Calculated properties

compound & space group & case & method & remark & result & experiment \\
\hline
ordered Ga$_{0.5}$Al$_{0.5}$P & R3m & - & PET-MAD-S 1.6 (machine-learned potential) & - & formation energy -0.63 eV per atom & - \\
CoNi3W8 & Pm-3m & - & r²SCAN & doubtful: it includes the strain energy of another functional's geometry & formation energy 0.83 eV per atom & - \\
Cr$_{3}$GaB$_{4}$ & Pmmm & under biaxial strain of +3.6% in the (001) plane & revTPSS & - & computed band gap 0.00 eV & - \\
ordered In$_{0.5}$Al$_{0.5}$N & C2 & same cell size and shape as GaAlN$_{2}$ & PBEsol & - & mean electron effective mass 0.25 electron masses & - \\
SbS$_{2}$ & C2/c & - & HSE06@PBE & - & computed band gap 0.93 eV & - \\
GaB$_{5}$N$_{4}$As$_{2}$ & Amm2 & - & LDA & doubtful: it includes the strain energy of another functional's geometry & formation energy -0.30 eV per atom & - \\
RbBi2 & Fd-3m & - & WC & doubtful: the k-mesh, or the interpolation on it, may be too coarse & density of states within about 0.2 eV of the Fermi level 0.678 states/eV per atom & - \\
WVS4 & No. 187 & - & rev-vdW-DF2 & - & volume 17.5 Å³ per atom & - \\
antifluorite dilithium telluride & Fm-3m & P = 1.5 GPa & r²SCAN & - & computed smallest direct gap 4.140 eV & - \\
V2Al & P42/mnm & -1.2% biaxial strain in the (001) plane & PBE & - & strain normal to the (001) plane 0.962 % & - \\
Zr$_{3}$TiO$_{6}$Se$_{2}$ & Pm & - & r²SCAN & doubtful & hole mass (harmonic mean over directions) 0.612 m_e & - \\
full-Heusler MnCo$_{2}$Si & - & - & PW91 & - & density of states within about 0.2 eV of the Fermi level 0.294 states/eV per atom; mean Fermi velocity 5.310 10⁵ m/s; spin polarisation near the Fermi level 99.79 %; largest spin moment on one atom 3.051 μB & ordered moment = 3.57 μB (Heusler, for Mn) \\
titanium & P6/mmm & under biaxial strain of +1.6% in the (11-20) plane & PBEsol & - & volume 16.8 Å³ per atom & unstrained Ti (P63/mmc): volume = 17.66 Å³/atom (diffraction) \\
PbBi$_{2}$Se$_{4}$ & - & 2D sheet, in-plane uniaxial ε = +2%, ⊥ shortest lattice translation & r²SCAN & - & mean electron effective mass 0.13 electron masses & - \\
SbBN$_{2}$ & P-6m2 & same cell size and shape as AlBN$_{2}$ & rev-vdW-DF2 & - & mean distance to the nearest neighbour 1.660 Å; mean distance from the Sb site to its 3 nearest neighbours 1.660 Å & - \\
WSnO4 & P4/mmm & - & PBE & - & formation energy -1.51 eV per atom & WSnO4 (phase not stated): formation enthalpy = -1163 kJ/mol (298 K) \\
TaVMoO$_{8}$ & Cm & - & r²SCAN & - & formation energy -2.49 eV per atom & - \\
CdZn$_{3}$S$_{2}$Te$_{2}$ & Amm2 & Ima2 configuration & PBE0@PBE & - & computed band gap 2.14 eV & - \\
Sc$_{4}$COCl$_{4}$ & - & 2D sheet, in-plane ε$_{xx}$ = ε$_{yy}$ = +0.75% & PBE & - & computed band gap 0.00 eV & - \\
yttrium orthotantalate & P-4m2 & P = 4.5 GPa & PBEsol & - & change in volume -2.245 % & - \\
CaMgAsI & Pmm2 & - & GW (G0W0@PBE) & - & computed band gap 2.02 eV & - \\
MgZn$_{3}$S$_{2}$Se$_{2}$ & Cm & - & LDA & - & volume 21.4 Å³ per atom & - \\
ordered GaSe$_{0.875}$S$_{0.125}$ & P3m1 & under biaxial strain of -1.2% in the (0001) plane & PBE+D3(BJ) & - & mean electron effective mass 0.14 electron masses & - \\
Cs$_{2}$PbS$_{3}$ & Cmcm & - & PBE & - & mean electron effective mass 0.83 electron masses & - \\